Computed values

* ordered Cd0.125Zn0.875S0.75Te0.25 in P3m1, trigonal: PBE+D3(BJ) (remark: doubtful: it includes the strain energy of another functional's geometry) ΔHf -0.73 eV/atom
* AgGaOTe in R3m, rhombohedral: GGA-PBE (remark: doubtful: it includes the strain energy of another functional's geometry) ΔHf -0.33 eV/atom
* Sr2SbPO6 in Fm-3m: GGA-PBE ΔHf -2.06 eV/atom
* LuAl3O6 in R3, rhombohedral: r²SCAN ΔHf -3.37 eV/atom
* rhombohedral KNbO3 in R3m: SevenNet-0 (machine-learned potential) ΔHf -2.48 eV/atom [experimental value: KNbO3 (orthorhombic perovskite, Amm2): formation enthalpy -1336 kJ/mol (powder, 298 K, oxide melt solution calorimetry with thermochemical cycle)]
* ReSSe in P63mc, hexagonal: r²SCAN (remark: doubtful: it includes the strain energy of another functional's geometry) ΔHf -0.23 eV/atom
* ordered Ga0.5Al0.5P0.5Sb0.5 in P3m1, trigonal: PBE+D3 ΔHf -0.28 eV/atom
* Hf4CN3 in Pmmm, orthorhombic: GGA-PBEsol (remark: doubtful: it includes the strain energy of another functional's geometry) ΔHf -1.76 eV/atom
* Si2CO6 in C222, orthorhombic: GGA-PBE ΔHf -2.04 eV/atom
* ordered In0.375Al0.625As in Cm, monoclinic: GGA-PBEsol ΔHf -0.33 eV/atom
* GaSbSe2Te in R3m, rhombohedral: PBEsol+D3 ΔHf -0.28 eV/atom
* Sc2OSeTe in R3m, rhombohedral: SevenNet-0 (machine-learned potential) (remark: doubtful: it includes the strain energy of another functional's geometry) ΔHf -1.97 eV/atom
* ordered Mg0.5Cd0.5SnO3 in R3, rhombohedral: MACE-MPA-0 (machine-learned potential) ΔHf -1.91 eV/atom
* ordered Sn0.25Ge0.75 in P3m1, trigonal: PET-MAD-S 1.6 (machine-learned potential) ΔHf 0.05 eV/atom
* TaMn2 Laves phase: TPSS (remark: doubtful: it includes the strain energy of another functional's geometry) ΔHf -0.23 eV/atom [experimental value: formation enthalpy -0.15 eV per atom (give or take 0.026, by direct synthesis calorimetry)]
* Y2InN3 in Immm, orthorhombic: GGA-PBEsol (remark: doubtful: it includes the strain energy of another functional's geometry) ΔHf -1.17 eV/atom
* TiPtS2Se2 in Pm, monoclinic: PBE+D3(BJ) ΔHf -0.80 eV/atom
* MoReS4 in Cm, monoclinic: PBE+D3(BJ) ΔHf -0.71 eV/atom
* SnSi5C6 in P3m1, trigonal: TPSS (remark: doubtful: it includes the strain energy of another functional's geometry) ΔHf -0.09 eV/atom
* ordered Ta1.5Nb0.5O5 in Pm, monoclinic: MACE-MPA-0 (machine-learned potential) ΔHf -2.96 eV/atom
* Ta2FeB2 in P4/mbm, tetragonal: GGA-PBE ΔHf -0.68 eV/atom
* Y6TeO12 in R-3, rhombohedral: GGA-PBEsol (remark: doubtful: it includes the strain energy of another functional's geometry) ΔHf -3.25 eV/atom
* CsMnP in P4/nmm, tetragonal, in the ferromagnetic phase: LDA (remark: doubtful: it includes the strain energy of another functional's geometry) ΔHf -0.46 eV/atom
* SbVSe2Te2 in P2/m, monoclinic: PBE+D3(BJ) ΔHf -0.28 eV/atom